Calculated properties

Calculations on the (10-10) face of Cd5MgS5Se [P31m, no. 157] (18.6 Å thin film) with DFT (PBEsol) yield an electron affinity of 4.46 eV.
With PBE+rVV10L, we obtain for an isolated sheet of ordered GeS0.5Se0.5 [Pmc21, no. 26] (4-layer stack) (remark: doubtful) an electron affinity of 3.50 eV.
Calculations on the (11-20) face of ordered Ga0.5Al0.5N [P3m1, no. 156] (7.9 Å thin film) with DFT (PBEsol) yield an electron affinity of 3.69 eV.
Calculations on a (11-20) slab of cesium magnesium chloride (thickness ≈ 7 Å, indices referred to the ordered cell) with PBEsol+D3(BJ) yield an electron affinity of 2.01 eV.
Calculations on the (100) face of tantalum niobium oxide TaNbO5 [Pmn21, no. 31] (3.8 Å thin film) with revTPSS yield an electron affinity of 3.84 eV.
Calculations on the (001) face of lithium aluminate [P41212, no. 92] (7.8 Å thin film) with DFT (PBEsol) yield an electron affinity of 2.56 eV.
Calculations on the (11-20) surface of GaAl3O6 [R-3] (9.8 Å film) with WC yield an electron affinity of 4.37 eV.
Calculations on the (0001) face of ilmenite zinc metastannate (4.7 Å thin film) with PBEsol+D3(BJ) yield an electron affinity of 3.86 eV.
With PBE+D3, we obtain for the (11-20) face of HgCdSeTe [R3m, no. 160] (9.1 Å thin film) an electron affinity of 4.26 eV.
With HSE06 hybrid DFT, we obtain for the (11-20) face of ordered AlAs0.5Sb0.5 [R3m, no. 160] (10.4 Å thin film) an electron affinity of 4.33 eV.
With PBE+D3(BJ), we obtain for a sheet of As2Se3 [C2/m] (1 layer) an electron affinity of 4.33 eV.
Calculations on the (010) surface of KNa2Cl3 [Immm] (14.8 Å film) with DFT (PBEsol) yield an electron affinity of 1.51 eV.
Calculations on an isolated sheet of 4H-tin disulfide (4-layer stack) with HSE06@PBE (remark: doubtful) yield an electron affinity of 5.13 eV. As measured, SnS2 (P-3m1) has an electron affinity of 4.2 eV.
Calculations on the (111) face of antifluorite lithium selenide (17.2 Å thin film) with HSE06 hybrid DFT yield an electron affinity of 1.13 eV.
Calculations on the (11-20) face of magnesium cadmium zinc oxide MgCdZnO3 [P3m1, no. 156] (7.8 Å thin film) with DFT (PBE) yield an electron affinity of 4.73 eV.
With PBE+D3, we obtain for an isolated sheet of AlBN2 an electron affinity of 1.96 eV.
Calculations on the (100) surface of Sr2ZrTiO6 [I4/m] (11.4 Å film) with vdW-DF-C09 yield an electron affinity of 3.01 eV.
With HSE06 hybrid DFT, we obtain for the (11-20) face of wurtzite indium antimonide (9.4 Å thin film) an electron affinity of 3.62 eV. In the lab, InSb (zincblende, F-43m) shows an electron affinity of 4.59 eV (298 K).
Calculations on the (11-20) face of Ga2NP [R3m, no. 160] (5.3 Å thin film) with DFT (PBEsol) yield an electron affinity of 4.60 eV.
Calculations on the (001) surface of rock-salt CaSe [Fm-3m] (17.9 Å film) with BLYP yield an electron affinity of 2.33 eV. As measured, CaSe (Fm-3m) has an electron affinity of 2.32 eV (temperature dependence of conductivity and thermionic emission).
Calculations on a (0001) slab of germanium nitride (approximately 8 Å thick) with PBE0@PBE yield an electron affinity of 4.57 eV.
With DFT (PBEsol), we obtain for the (010) surface of Pb5SSe2Te2 [R3m] (4.4 Å film) an electron affinity of 3.40 eV.
With DFT (PBE), we obtain for an isolated sheet of BiSbI6 an electron affinity of 4.03 eV.
Calculations on the (110) face of rocksalt magnesium sulfide (7.3 Å thin film) with PBE+D3(BJ) yield an electron affinity of 3.77 eV.